Computed values

hexagonal Mo4MgGeC2 (space group P-6m2, no. 187)
functional: LDA
calculated energy gap: 0.0 eV

tetragonal MgGeN2 (space group I-42d, no. 122), -1.2% biaxial strain in the (110) plane
functional: HSE06
calculated energy gap: 4.1 eV
observed: MgGeN2 (Pna21): band gap = 4.28 eV (film, optical transmittance)

tetragonal WNb (space group P4_2/mmc, no. 131), on the lattice of WMo
functional: HSE06
calculated energy gap: 0.0 eV

monoclinic AlBiO3 (space group C2/m, no. 12)
functional: HSE06
calculated energy gap: 3.8 eV

rhombohedral RhAl3S6 (space group R-3, no. 148), +0.8% uniaxial strain along [0001]
functional: HSE06
calculated energy gap: 2.0 eV

hexagonal PtPd (space group P-6m2, no. 187)
functional: revTPSS
calculated energy gap: 0.0 eV

rhombohedral Ti3Cr2 (space group R-3m, no. 166)
functional: HSE06
calculated energy gap: 0.0 eV

rhombohedral ordered AlP0.4As0.2Sb0.4 (space group R3m, no. 160), -3% biaxial strain in the (0001) plane
functional: HSE06
calculated energy gap: 0.5 eV

cubic YTiIrZn (space group F-43m, no. 216), on the lattice of YScIrZn
functional: r2SCAN
calculated energy gap: 0.0 eV

monoclinic Ta5V (space group P2/m, no. 10)
functional: HSE06
calculated energy gap: 0.0 eV

tetragonal Fe2Co (space group I4/mmm, no. 139), at 16 GPa
functional: OFR2
calculated energy gap: 0.0 eV

monoclinic NaSr2LaSe4 (space group P2/m, no. 10), -1% biaxial strain in the (001) plane
functional: HSE06
calculated energy gap: 2.2 eV

LiCdAlS3 (space group Cm)
functional: HSE06
calculated energy gap: 3.4 eV

tetragonal Fe3GaAl2 (space group P4/mmm, no. 123)
functional: PBEsol+SOC
calculated energy gap: 0.0 eV

orthorhombic ordered Ga0.25Al0.75P0.5As0.5 (space group Pmm2, no. 25)
functional: evGW@r²SCAN
calculated energy gap: 2.3 eV

triclinic SiGeN2O (space group P1, no. 1), +1.5% biaxial strain in the (001) plane
functional: HSE06
calculated energy gap: 5.0 eV